First-principles data

When N3Sn2Y in P-3m1 is calculated with hybrid DFT (HSE06) (remark: without LO-TO splitting), the highest optical phonon frequency at Γ is 527 cm^-1.
We ran DFT (r2SCAN) on N3NbV5 in Cm and found that its DOS within ~0.4 eV of EF is 0.570 states/eV per atom, its ω_max(Γ) of the simulation cell is 680.2 cm^-1 and its mixing energy relative to Nb2N and V2N in the P-31m structure is 38.52 meV/atom.
When AuGaIn2 in R3m is calculated with AM05, the formation enthalpy is -0.1 eV per atom.
We ran DFT (LDA) on Al3AsP2 in I-4m2 (+1.5% (001) biaxial strain, out-of-plane dimension fixed) and found that its computed Eg is 1.4 eV.
We ran r2SCAN+D4 on BaSrO4 in Cmmm (+1% biaxial strain in the (100) plane, other dimensions held) and found that its lowest ω_opt(Γ) (< 0 if imaginary) is -87.38 cm^-1, its orientationally averaged electronic relative permittivity εr,∞ is 3.219 and its polarization-averaged long-wavelength refractive index is 1.794.
When C2CuGaHf4 in P-6m2 is calculated with rMS-RPBEl, the DOS within ~0.2 eV of EF is 0.476 states/eV per atom.
When SSe3Sn4 in Pmmm is calculated with hybrid DFT (HSE06), the computed Eg is 0.0 eV. In the lab, SSe3Sn4 (alloy, Pnma) shows a band gap of 0.99 eV (77 K).
We ran DFT (r2SCAN) on BaLa2S4 in Fd-3m and found that its orientationally averaged electronic relative permittivity εr,∞ is 4.471, its polarization-averaged long-wavelength refractive index is 2.114 and its birefringence (ne − no) is 0.000.
When Cd2InPt9 in P-3m1 is calculated with hybrid DFT (HSE06), the computed Eg is 0.0 eV.
When HfO3Pb in R3c is calculated with DFT (PBEsol), the atomic volume is 14 Å³ per atom. As measured, HfO3Pb (Pbam) has a volume of 14.10 Å³/atom (100 K, diffraction).
We ran DFT (LDA) on Ag4AlCa in F-43m and found that its formation enthalpy is -0.2 eV per atom.
We ran SG4 on AsBr3Sr3 in Pm-3m and found that its computed lowest direct band-gap energy E_dir is 1.425 eV.